Within PET-MAD-S 1.6 (machine-learned potential), Cs3KI4 [Cmmm] is found to have a V/N of 55 Å³ per atom.
Within PET-OMat-S (machine-learned potential), trigonal Ga1 O6 Sc1 W1 [P-31c] is found to have a V/N of 11 Å³ per atom.
Within r2SCAN+SOC, monoclinic Ag1 In1 Sn1 [P2/m] is found to have a V/N of 23 Å³ per atom.
trigonal Mg1 Pb2 S3 [P-3m1] was studied in rev-vdW-DF2, where its V/N equals 23 Å³ per atom.
rhombohedral Nb1 Ta6 [R-3] was studied in MACE-MPA-0 (machine-learned potential), where its V/N equals 18 Å³ per atom.
tetragonal Ag1 Cu1 Ti4 [P4/mmm] was studied in r2SCAN+SOC, where its V/N equals 16 Å³ per atom.
Within DFT-PBEsol, Al2In2PAsSb2 [Fmm2] (+1% uniaxial strain along [100]) is found to have a V/N of 28 Å³ per atom.
Within vdW-DF3-opt2, trigonal Ba2 H2 Te1 [P-3m1] (P = 8 GPa) is found to have a V/N of 24 Å³ per atom.
Within DFT (r2SCAN), hexagonal Mg1 Mo1 N2 [P63/mmc] (+1% axial strain in the [0001] direction) is found to have a V/N of 10 Å³ per atom. In experiments on unstrained Mg1 Mo1 N2 (P63/mmc), the volume is 9.68 Å³/atom (298 K, diffraction).
Within DFT (r2SCAN), trigonal C1 Hf1 Nb1 Sn1 [P-3m1] is found to have a V/N of 17 Å³ per atom.
wurtzite ZnS [P63mc] (+0.75% axial strain in the [1-100] direction) was studied in DFT (r2SCAN), where its V/N equals 20 Å³ per atom. In the lab, unstrained ZnS (P63mc) shows a volume of 19.81 Å³/atom (diffraction).
Within PET-OMat-S (machine-learned potential), tetragonal N1 Nb1 Ti1 [P4/nmm] is found to have a V/N of 13 Å³ per atom.